Computed values

| compound | symmetry | method | volume [Å³/atom] | experiment |
|---|---|---|---|---|
| Hf3 Si4 Ta3 | Amm2 | PBEsol | 17 | - |
| MoP | P63/mmc | r2SCAN | 14 | MoP (P-6m2): volume = 14.35 Å³/atom (diffraction) |